DFT results

Pb3STeSe (space group C2/m, monoclinic) by HSE06 (remark: doubtful) -> hole mass (harmonic mean over directions) 0.141 m_e
ordered Mg0.5Cd0.25Zn0.25Te (space group Cm, monoclinic) by PBEsol -> hole mass (harmonic mean over directions) 0.260 m_e
NbS2H (space group R3m, rhombohedral) by rMS-RPBEl -> hole mass (harmonic mean over directions) 0.961 m_e
MgMnO2 (space group P21/m, monoclinic), strained +2.25% in shear between [100] and [010] by r2SCAN (remark: doubtful: two programs disagree under PBEsol) -> hole mass (harmonic mean over directions) 7.165 m_e
ScSb3Se4Te2 (space group Cm), -2% uniaxial strain along [010] by r²SCAN+D3(BJ) -> hole mass (harmonic mean over directions) 0.494 m_e, energy relative to the unstrained cell 2.635 meV/atom, uniaxial stress, positive in tension -1.451 GPa
Na2CaMnP2O8 (space group P-3m1, trigonal) by PBEsol (remark: doubtful) -> hole mass (harmonic mean over directions) 3.509 m_e
Mg6SeS2Te3 (space group P31m, trigonal), +1% equibiaxial strain in (0001) by r²SCAN+D4 (remark: doubtful) -> hole mass (harmonic mean over directions) 0.527 m_e
Ba2AlGaSn2H2 (space group P3m1), +2.25% uniaxial strain along [0001] by r2SCAN -> hole mass (harmonic mean over directions) 0.116 m_e, energy relative to the unstrained cell 1.748 meV/atom, uniaxial stress, positive in tension 1.113 GPa
ε-bismuth trioxide, -1.2% equibiaxial strain in (001) by r2SCAN -> hole mass (harmonic mean over directions) 0.794 m_e, energy relative to the unstrained cell 2.047 meV/atom, mean in-plane stress, positive in tension -1.190 GPa
Ca3Al3Sn2NbO14 (space group P321, trigonal) by PBEsol (remark: doubtful: two programs disagree under PBEsol) -> hole mass (harmonic mean over directions) 2.380 m_e, elastic constant C11 85.73 GPa, elastic constant C12 122.8 GPa
ordered Cs0.5Rb0.5NaCdO2 (space group C2, monoclinic), -1.2% equibiaxial strain in (001) by r2SCAN -> hole mass (harmonic mean over directions) 1.512 m_e, energy relative to the unstrained cell 1.362 meV/atom, mean in-plane stress, positive in tension -0.943 GPa
ordered KTa0.5Nb0.5O3 (space group R3m, rhombohedral) by PBEsol (remark: doubtful) -> hole mass (harmonic mean over directions) 1.409 m_e
Ca2BiSbO6 (space group C2/m, monoclinic) by LAK (remark: doubtful) -> hole mass (harmonic mean over directions) 1.333 m_e
SrAgAsS4 (space group I-4) by MVS (remark: doubtful) -> hole mass (harmonic mean over directions) 5.022 m_e
NaSrSbCl6 (space group P312, trigonal) by LDA -> hole mass (harmonic mean over directions) 1.290 m_e
BaTiS4 (space group C2/c, monoclinic), +2% equibiaxial strain in (100) by WC (remark: doubtful) -> hole mass (harmonic mean over directions) 1.053 m_e
C6H5FN2 (space group P-1), at 3 GPa by HSE06+D3(BJ) (remark: doubtful) -> hole mass (harmonic mean over directions) 3.916 m_e
2H-silver aluminum oxide, strained +3.6% in shear between [11-20] and [1-100] by PBEsol (remark: doubtful: two programs disagree under PBEsol) -> hole mass (harmonic mean over directions) 2.001 m_e
Cs2PbTe2 (space group Ibam, orthorhombic), +2.4% equibiaxial strain in (001) by HSE06 (remark: doubtful) -> hole mass (harmonic mean over directions) 4.618 m_e
HfZr2SiC4 (space group P3m1, trigonal), at 10 gigapascals by TASK (remark: doubtful) -> hole mass (harmonic mean over directions) 0.926 m_e
Kr (krypton) (space group Fm-3m, cubic), at 4 gigapascals by rVV10 (remark: doubtful) -> hole mass (harmonic mean over directions) 1.049 m_e
La2Hf2O5Se2 (space group I4/mmm, tetragonal), -1.5% equibiaxial strain in (001) by r2SCAN -> hole mass (harmonic mean over directions) 0.575 m_e, energy relative to the unstrained cell 5.752 meV/atom, mean in-plane stress, positive in tension -3.253 GPa
ZrS3 (zirconium trisulphide) (space group P21/m, monoclinic) by r²SCAN+D3(BJ) -> hole mass (harmonic mean over directions) 0.708 m_e; vs lab value: hole mass 0.49 m_e (along a, nano-ARPES)
ScN (scandium mononitride) (space group P42/mnm, tetragonal), at the lattice parameters of GaN by PBEsol -> hole mass (harmonic mean over directions) 1.451 m_e